C2H4N2S2 (space group P21/c) | HSE06+D3 | computed direct band gap: 3.224 eV | m_h* (harmonic average over directions): 1.643 m0
Ag7Cu (space group Cmmm) | EAM (force field) (remark: without LO-TO splitting) | top zone-centre optical mode: 181 cm⁻¹
ilmenite-type ZnSnO3, -0.5% axial strain in the [0001] direction | r2SCAN meta-GGA | computed E_g: 2.16 eV [lab value: unstrained ZnSnO3 (R-3): optical gap 3.7 eV (at an unstated temperature, by optical absorption)]
Ca3ZrTi2O9 (space group P-3m1) | GW (G₀W₀@HSE06) | computed direct band gap: 4.647 eV
CaRu2BPb2 (space group P4/mmm), using the CaRu2BGe2 cell parameters | BLYP | computed E_g: 0.00 eV
C24H15F6O8PS8 (space group P-1) | rVV10 | lattice parameter a: 7.124 angstrom | b: 9.980 angstrom | length of lattice vector c: 10.77 angstrom | density ρ: 1.994 g/cc | average nearest-neighbour interatomic distance: 1.328 angstrom [lab value: a = 7.248, b = 10.268, c = 10.859 Å (270 K, synchrotron X-ray diffraction, on the paper's own axes)]
ordered Nb3As0.75P0.25 (space group Fm-3), using the V12As3P cell parameters | r2SCAN meta-GGA | average nearest-neighbour interatomic distance: 2.404 angstrom | mean distance between the niobium site and the 14 closest atoms: 2.722 angstrom
PrNiSi (space group P4/nmm) | r²SCAN-L (remark: 4f moments left out) | mean density of states in a window of roughly ±0.2 eV centred on E_F: 0.970 states/eV per atom | spin polarization near the Fermi level: 24.20 % | largest local magnetic moment (spin contribution): 0.093 μ_B
SnTiSSe3 (space group Pm) | BEEF-vdW | mean density of states in a window of roughly ±0.2 eV centred on E_F: 0.209 states/eV per atom
Ta2Ir5RuGe4 (space group I4/mmm), using the Ta2Ir5RuSi4 cell parameters | HISS (remark: doubtful) | mean density of states in a window of roughly ±0.4 eV centred on E_F: 0.220 states/eV per atom
Cr2Fe (space group Cmcm) | MEAM (force field) (remark: without LO-TO splitting) | top zone-centre optical mode: 276 cm⁻¹
perfluoronaphthalene (C10F8) | rVV10 (remark: without LO-TO splitting) | top zone-centre optical mode: 1628 cm⁻¹